When Zr4SiCdC2 (P-6m2) is calculated with rSCAN, the mean density of states in a window of roughly ±0.2 eV centred on EF is 0.453 states/eV per atom.

When LaN2 (Fm-3m) is calculated with LDA, the mean density of states in a window of roughly ±0.2 eV centred on EF is 1.344 states/eV per atom and the ⟨vF⟩ is 3.105 10⁵ m/s.

When GeTe (P6_3/mmc) is calculated with HSE06, the mean density of states in a window of roughly ±0.2 eV centred on EF is 0.111 states/eV per atom.

When AlFe2B2 MAB phase (under uniaxial strain of +3.6% in the [100] direction, other dimensions fixed) is calculated with SCAN, the mean density of states in a window of roughly ±0.2 eV centred on EF is 0.159 states/eV per atom, the degree of spin polarisation around EF is 50.69 % and the largest local magnetic moment (spin contribution) is 1.615 μB. As measured, unstrained AlFe2B2 (Cmmm) has an ordered moment of 1.22 μB (for Fe, 5 K, SQUID saturation magnetization per Fe atom).

When Ca3ScNSb2 (Immm) (+1% uniaxial strain along [010], other dimensions held) is calculated with PBEsol, the mean density of states in a window of roughly ±0.2 eV centred on EF is 0.040 states/eV per atom, the strain-induced change in total energy is 0.909 meV atom⁻¹ and the axial stress under uniaxial loading (tensile positive) is 1.317 GPa.

When Sc2YSb3 (I4/mmm) is calculated with HSE06, the mean density of states in a window of roughly ±0.2 eV centred on EF is 0.097 states/eV per atom.

When NbAu6Ag (C2/m) (-2.4% uniaxial strain along [001]) is calculated with PBEsol, the mean density of states in a window of roughly ±0.2 eV centred on EF is 0.457 states/eV per atom, the strain-induced change in total energy is 2.133 meV atom⁻¹ and the axial stress under uniaxial loading (tensile positive) is -1.669 GPa.

We ran r²SCAN on Cu4BeS5 (R3m) (-1% biaxial strain parallel to (11-20)) and found that its mean density of states in a window of roughly ±0.2 eV centred on EF is 0.636 states/eV per atom, its strain-induced change in total energy is 1.653 meV atom⁻¹ and its average in-plane normal stress (+ tensile, − compressive) is -1.347 GPa.

When CoLaSi2 (Cmcm) is calculated with r²SCAN, the mean density of states in a window of roughly ±0.2 eV centred on EF is 0.474 states/eV per atom, the degree of spin polarisation around EF is 13.56 % and the largest local magnetic moment (spin contribution) is 0.821 μB.

We ran rVV10 on B2 FeCo (Pm-3m) (+0.8% uniaxial deformation along [001]) and found that its mean density of states in a window of roughly ±0.2 eV centred on EF is 0.817 states/eV per atom, its ⟨vF⟩ is 3.670 10⁵ m/s, its degree of spin polarisation around EF is -60.93 %, its largest local magnetic moment (spin contribution) is 2.786 μB, its MAE per atom (> 0 for easy axis) is 0.012 meV atom⁻¹ and its MCA energy density (+ easy axis, − easy plane) is 0.171 MJ/m³. Experimentally, unstrained Fe0.5Co0.5 (alloy) has a magnetic anisotropy constant of -0.0068 MJ/m³ (293 K, K1). Experimentally, unstrained FeCo (Pm-3m) has an ordered moment of 2.8 μB (for Fe, ordered alloy, approximate, neutron diffraction and magnetization).

When PbCdCu2SeS3 (P1) is calculated with LDA, the mean density of states in a window of roughly ±0.2 eV centred on EF is 0.329 states/eV per atom.

When Sn6CuLa2 (Amm2) (+2% biaxial strain parallel to (001)) is calculated with r²SCAN, the mean density of states in a window of roughly ±0.2 eV centred on EF is 0.285 states/eV per atom, the strain-induced change in total energy is 7.752 meV atom⁻¹ and the average in-plane normal stress (+ tensile, − compressive) is 2.312 GPa.

When BiIn3Ni2 (Fmm2) (using the Ag2In3Bi cell parameters) is calculated with BEEF-vdW, the mean density of states in a window of roughly ±0.2 eV centred on EF is 0.748 states/eV per atom.

We ran r²SCAN on NbCu3Al (Cmcm) (-1.5% uniaxial strain along [001]) and found that its mean density of states in a window of roughly ±0.2 eV centred on EF is 0.439 states/eV per atom, its strain-induced change in total energy is 0.729 meV atom⁻¹ and its axial stress under uniaxial loading (tensile positive) is -1.305 GPa.

When Sn3Pd2 (P6_3/mmc) is calculated with r²SCAN+D3(BJ), the mean density of states in a window of roughly ±0.2 eV centred on EF is 0.301 states/eV per atom.

We ran HSEsol on PtCo5NbTi (Pmm2) and found that its mean density of states in a window of roughly ±0.2 eV centred on EF is 0.361 states/eV per atom.

When AsSb5 (Cm) (-0.8% biaxial strain parallel to (001)) is calculated with MS-B86bl, the mean density of states in a window of roughly ±0.2 eV centred on EF is 0.096 states/eV per atom.

We ran LDA on Ti6CSe2 (C2/m) (-1.2% biaxial strain parallel to (001)) and found that its mean density of states in a window of roughly ±0.2 eV centred on EF is 0.707 states/eV per atom.

When 1T-PdSe2 (+2.4% uniaxial deformation along [0001]) is calculated with r²SCAN, the mean density of states in a window of roughly ±0.2 eV centred on EF is 0.364 states/eV per atom, the ⟨vF⟩ is 4.685 10⁵ m/s, the strain-induced change in total energy is 1.033 meV atom⁻¹ and the axial stress under uniaxial loading (tensile positive) is 0.586 GPa.

We ran BEEF-vdW on MnGe (P6/mmm) and found that its mean density of states in a window of roughly ±0.2 eV centred on EF is 0.476 states/eV per atom, its degree of spin polarisation around EF is -22.93 % and its largest local magnetic moment (spin contribution) is 2.135 μB. Experiment gives MnGe (B20 cubic, P213) an ordered moment of 1.83 μB (for Mn, 10 K, neutron powder diffraction).

We ran r²SCAN+SOC on GaIrCr (P3m1) and found that its mean density of states in a window of roughly ±0.2 eV centred on EF is 0.563 states/eV per atom, its largest local magnetic moment (spin contribution) is 3.399 μB and its maximum absolute local orbital moment is 0.061 μB.

We ran HISS on gamma-FeSi2 and found that its mean density of states in a window of roughly ±0.2 eV centred on EF is 0.597 states/eV per atom, its ⟨vF⟩ is 6.189 10⁵ m/s and its ΔE (vs. Cmce phase) is 357.1 meV atom⁻¹.

When NiO (I4/m) is calculated with BEEF-vdW, the mean density of states in a window of roughly ±0.2 eV centred on EF is 0.847 states/eV per atom.

When ReV2S6 (Cm) is calculated with vdW-DF-cx, the mean density of states in a window of roughly ±0.2 eV centred on EF is 0.432 states/eV per atom.

We ran OFR2 on IrCu5 (R32) and found that its mean density of states in a window of roughly ±0.2 eV centred on EF is 0.470 states/eV per atom.

We ran r²SCAN on PbNi4La (Cmmm) and found that its mean density of states in a window of roughly ±0.2 eV centred on EF is 0.796 states/eV per atom.

We ran BLYP on monoclinic BaBiO3 (C2/m) (+5.4% shear strain between [010] and [100]) and found that its mean density of states in a window of roughly ±0.2 eV centred on EF is 0.142 states/eV per atom, its strain-induced change in total energy is 6.091 meV atom⁻¹ and its stress in shear is 1.941 GPa.

We ran r²SCAN+rVV10 on TaK2Cl6 (Fm-3m) and found that its mean density of states in a window of roughly ±0.2 eV centred on EF is 0.981 states/eV per atom.

When Pd3Co (R-3m) (P = 5 GPa) is calculated with HSE06, the mean density of states in a window of roughly ±0.2 eV centred on EF is 0.388 states/eV per atom, the degree of spin polarisation around EF is -37.86 % and the largest local magnetic moment (spin contribution) is 2.330 μB. Experiment gives Pd3Co (alloy, Fm-3m) at ambient pressure an ordered moment of 2 μB (for Co, neutron diffuse scattering).

When zinc-blende MnTe is calculated with WC, the mean density of states in a window of roughly ±0.2 eV centred on EF is 0.607 states/eV per atom, the ⟨vF⟩ is 2.045 10⁵ m/s, the degree of spin polarisation around EF is -57.00 % and the largest local magnetic moment (spin contribution) is 4.303 μB. When MnTe (NiAs type, P63/mmc) is measured, the ordered moment is 5 μB (for Mn).

When GaCuY (C2/m) is calculated with PBEsol, the mean density of states in a window of roughly ±0.2 eV centred on EF is 0.527 states/eV per atom, the Hill-averaged shear modulus GH is 50.32 GPa, the Hill Young's modulus EH is 127.5 GPa, the ν_VRH is 0.266, the longitudinal wave speed cL in a polycrystal is 4.849 km s⁻¹ and the transverse sound velocity vt of the polycrystalline aggregate is 2.736 km s⁻¹.

We ran r²SCAN on Ti3Zr3N (P1) (P = 1.5 GPa) and found that its mean density of states in a window of roughly ±0.2 eV centred on EF is 0.881 states/eV per atom.